First-principles data

Calculations on AgCd2GaTe4 in I-42m (+1% biaxial strain in the (001) plane, other dimensions held) with DD-r2SCANH yield a calculated band gap of 1.45 eV.
Calculations on SbO2At in Cmcm (+2% (001) biaxial strain) with HSE12s yield a DOS near E_F (about ±0.2 eV) of 0.295 states/eV per atom.
With DFT-PBEsol, we obtain for Pb2CaSnTe4 (lead calcium tin telluride) in P2/m a G_VRH of 25.05 GPa, a polycrystalline Young's modulus (Hill) of 63.22 GPa, a ν (Hill average) of 0.262, a longitudinal wave speed c_L in a polycrystal of 3.348 km/s and a v_t (polycrystal) of 1.901 km/s.
With DFT-HSE06, we obtain for the Nb-Ir-Co compound NbIrCo2 in P4/mmm (+1.6% biaxial strain parallel to (110), zero out-of-plane strain) (remark: without LO-TO splitting) a highest Γ-point phonon frequency of 252 cm⁻¹.
Calculations on ScCuSe2 (scandium copper selenide) in R-3m with HISS (remark: without LO-TO splitting) yield a highest Γ-point phonon frequency of 327 cm⁻¹.
With PET-OMat-S (machine-learned potential), we obtain for elemental silicon (Si) in C2/m (2 GPa) a cell volume per atom of 20.7 Å^3/atom. In experiments on Si (Fd-3m) at ambient pressure, the volume is 20.02 Å³/atom (diffraction).
With DFT (LDA), we obtain for the Al-Zr-Au compound AlZr2Au3 in P4/mmm (cell parameters taken from MgZr2Au3) a DOS near E_F (about ±0.2 eV) of 0.722 states/eV per atom.
With DFT-PBEsol, we obtain for TiV2CN2 in P3m1 a lowest q = 0 optical phonon frequency ν_opt (minus sign if imaginary) of 188.5 cm⁻¹.
Calculations on the Sr-Pd-Ni compound SrPdNi in Imma with SevenNet-0 (machine-learned potential) yield a lowest q = 0 optical phonon frequency ν_opt (minus sign if imaginary) of 47.12 cm⁻¹.
With DFT-PBEsol, we obtain for the Y-Pd-Ag compound Y2PdAg in Fm-3m a second-order elastic constant C44 of 32.83 GPa, a ν (Hill average) of 0.346, a longitudinal wave speed c_L in a polycrystal of 4.133 km/s, a v_t (polycrystal) of 2.003 km/s and a Debye characteristic temperature from elastic data of 239.8 K.
With DFT-r2SCAN, we obtain for ordered K0.5Na0.5TaO3 in Fm-3m an electron band mass of 0.42 m0.
With DFT-PBEsol, we obtain for Sr3Ga3Ge2SbO14 in P321 (+3% (0001) biaxial strain) a cell volume per atom of 14.0 Å^3/atom.